NaLiSbNbO6 (space group R3, #146) / PBE0 / theoretical energy band gap 4.9 eV
Sb2SeTe2 (space group R3m, #160), nanosheet, 2L / PBE+D3(BJ) / theoretical energy band gap 0.4 eV [experiment: bulk Sb2SeTe2 (alloy, R-3m): band gap = 0.38 eV (4.2 K, infrared transmission)]
Ca2NCl(11-20) (space group R-3m, #166), film 7.2 angstroms in thickness / r²SCAN+D3(BJ)-ATM / theoretical energy band gap 1.5 eV
HfTiH2 (space group Pm, #6) / revPBE / theoretical energy band gap 0.0 eV
SnPtS2Se2 (space group Pm, #6), nanosheet, 1-layer / HSE06@PBE / theoretical energy band gap 1.6 eV
Cd2AsBr (space group R3m, #160), nanosheet, 3L / LAK / theoretical energy band gap 0.0 eV
B2NP (space group P3m1, #156) / PBE / theoretical energy band gap 0.3 eV
SnSi (space group F-43m, #216) / HSE06 / theoretical energy band gap 1.0 eV